Formula  Space group  System  Method  Remark  Result  measured
BiInTe3  -  nanosheet  r²SCAN+D3(BJ)  doubtful  electron affinity χ 4.62 eV  -
SnGeO4  P-421m  -  rigid-ion Morse (force field)  -  volume 10.6 A^3/atom  -
In4Se3S  Pm-3m  +1.5% uniaxial strain along [111]  PET-OMat-S (machine-learned potential)  without LO-TO splitting  highest-frequency Γ mode without LO–TO splitting 130 cm-1  -
VO2  P4_2/mnm, #136  on the lattice of TaO2  r2SCAN meta-GGA  -  electronic density of states near the Fermi level (within about 0.2 eV) 0.405 states/eV per atom; spin polarization ratio near the Fermi energy 100 %; max. atomic spin moment m_s 1.193 μB  -
ordered In0.25Ga0.75Sb  Amm2, #38  at 1 GPa  r2SCAN meta-GGA  -  first-shell In bond distance (max.) 2.773 Å; relative change in volume ΔV/V_0 -1.981 %  -
InB7N8  Imm2, #44  -  rev-vdW-DF2  -  volume 10.2 A^3/atom  -
LaYRh6Sn4  P6/mmm, #191  -  DFT (PBE)  -  a 5.824 Å; unit cell dimension c 8.222 Å; theoretical density 9.076 g/cc; mean nearest-neighbour (NN) spacing 2.771 Å  -
Sn3SSe4Te  P3m1, #156  -  PET-OMAD-S (machine-learned potential)  doubtful: it includes the strain energy of another functional's geometry  ΔE_f -0.30 eV per atom  -
BaSrSb4O12  P2/m  +0.75% uniaxial strain along [100]  DFT (PBEsol)  -  calculated band gap E_g 2.88 eV  -
Ca4BiI5  I4/mmm, #139  -  PET-OMAD-S+D3(BJ) (machine-learned potential)  -  C11 73.67 GPa; C12 6.35 GPa; C13 2.37 GPa; C33 34.75 GPa; C44 -4.59 GPa  -
YGe2NbO8  I-4, #82  -  DFT (PBEsol)  doubtful  directionally averaged hole effective mass (harmonic mean) 1.555 m_0  -
wurtzite SiC  -  -  MACE-MPA-0+D3(BJ) (machine-learned potential)  -  volume 10.4 A^3/atom  volume 10.34 Å³/atom (diffraction)
SrCaTi2O6  I-42m, #121  -4.5% biaxial strain in the (001) plane, other dimensions held  DFT (PBEsol)  -  directionally averaged hole effective mass (harmonic mean) 0.796 m_0; E(ε) − E(0) 65.13 meV atom⁻¹; mean biaxial stress (tension positive) -22.34 GPa  -
Hf5CN4  C2/m, #12  -  PET-MAD-S 1.6 (machine-learned potential)  -  lowest optical phonon frequency at Γ (imaginary shown as negative) 107.9 cm-1  -
HfTi2TaO8  Pmmm, #47  -  revTPSS  doubtful  electronic density of states near the Fermi level (within about 0.4 eV) 0.292 states/eV per atom; spin polarization ratio near the Fermi energy 44.47 %  -
Ge2NF  Aem2  -  rev-vdW-DF2  -  volume 14.8 A^3/atom  -